Calculations on Li3Pb [Fm-3m] with WC yield a mean atomic volume of 18.6 Å3/atom. Measurements on it find a volume of 18.69 Å³/atom (diffraction).

With GGA-PBEsol, we obtain for GeHf2N4 [#11] (remark: doubtful: it includes the strain energy of another functional's geometry) a formation enthalpy of -1.01 eV atom⁻¹.

With GGA-PBE, we obtain for NaLaSn2O6 [#121] a computed direct band gap of 1.284 eV.

Calculations on SnSi5C3Ge3 [#156] (-0.5% axial strain in the [0001] direction) with GFN1-xTB (tight binding) yield a DOS near EF (about ±0.4 eV) of 0.094 states/eV per atom, a strain energy of 0.236 meV per atom and a tension-positive uniaxial stress of -0.916 GPa.

With LDA, we obtain for In2GaNAs2 [#44] a DOS near EF (about ±0.2 eV) of 0.093 states/eV per atom.

Calculations on cubic perovskite cadmium zirconate with GGA-PBEsol yield a DOS near EF (about ±0.2 eV) of 0.235 states/eV per atom, an isotropic shear modulus μ (Hill approximation) of 61.80 GPa, a Hill-averaged Young's modulus of 165.2 GPa, an elastic constant C11 of 327.4 GPa, an elastic constant C12 of 89.63 GPa and an elastic constant C44 of 38.61 GPa.

With PET-OMAD-S (machine-learned potential), we obtain for BaSrHfSnO6 [#47] (+1.6% axial strain in the [010] direction) a mean atomic volume of 14.0 Å3/atom.

With GGA-PBE, we obtain for 10H-zinc sulfide [#186] (relaxed from P63mc polymorph 1) an a-axis length of 3.846 angstrom, a lattice parameter c of 31.42 angstrom, a ρ of 4.019 g/cc, a mean nearest-neighbor separation of 2.356 angstrom and a shortest Zn–X distance (X any atom) of 2.355 angstrom. As measured, it has a = 3.824, c = 31.2 Å (wurtzite 10H). As measured, ZnS (phase not stated) has a density of 4.1 g/cm³.